{"compound": "CsLaIr4Ge2Si2", "space_group": "P4/mmm", "method": "r2SCAN", "shear modulus [GPa]": 49, "Young's modulus [GPa]": 121}
{"compound": "CsNi6In4Sb4", "space_group": "P6/mmm", "method": "r²SCAN+rVV10", "shear modulus [GPa]": 22, "Young's modulus [GPa]": 56}
{"compound": "Cu5Ga3Te6I2", "space_group": "I-43m", "method": "r²SCAN+rVV10", "magnetic moment [μB/atom]": 0.00}
{"compound": "LaNiRhGa2", "space_group": "P4/nmm", "method": "r2SCAN", "shear modulus [GPa]": 40, "Young's modulus [GPa]": 108}
{"compound": "Ta6C5", "space_group": "C2/m", "system": "(10-1) surface", "method": "r2SCAN", "surface energy [J/m2]": 2.03}
{"compound": "Hf2GeSb", "space_group": "P63/mmc", "method": "r2SCAN", "shear modulus [GPa]": 65, "Young's modulus [GPa]": 165}
{"compound": "ordered LaW0.5Mo0.5N3", "space_group": "C2", "system": "neutral V_N defect", "method": "r2SCAN", "change of the net moment by a vacancy [μB]": 1}
{"compound": "Bi2Se2S", "space_group": "R-3m", "method": "r²SCAN+rVV10", "bulk modulus [GPa]": 34}
{"compound": "Nb29Se6S4", "space_group": "C2/m", "method": "r2SCAN", "shear modulus [GPa]": 39, "Young's modulus [GPa]": 103}
{"compound": "NbNi5", "space_group": "F-43m", "method": "r2SCAN", "density [g/cm³]": 9.21, "energy above competing phases [meV/atom]": 11, "cohesive energy [eV/atom]": 5.13, "states at Fermi level [per eV per atom]": 0.59}
{"compound": "TiO2", "space_group": "C2/m", "method": "r²SCAN+U", "volume [Å³/atom]": 12.1, "experiment": "TiO2 (P42/mnm): volume 10.40 Å³/atom (diffraction)"}
{"compound": "Si3As4", "space_group": "P-43m", "method": "HSE06", "magnetic moment [μB/atom]": 0.00}
{"compound": "(110) Tl7ReP8O16F16 surface", "space_group": "C2/m", "method": "r²SCAN+rVV10", "remark": "perhaps lowered by a distortion", "surface energy [J/m2]": 0.23}
{"compound": "Nd3AsTe3", "space_group": "R3c", "method": "HSE06", "remark": "4f levels left out", "theoretical least direct gap [eV]": 1.19, "theoretical band gap with spin-orbit coupling [eV]": 1.00}
{"compound": "Ba2CdAs2", "space_group": "Ibam", "method": "DD-RSH-CAM with spin-orbit coupling", "theoretical band gap [eV]": 1.28}
{"compound": "TlGeCl3", "space_group": "Pc", "method": "r²SCAN+rVV10", "volume [Å³/atom]": 28.4}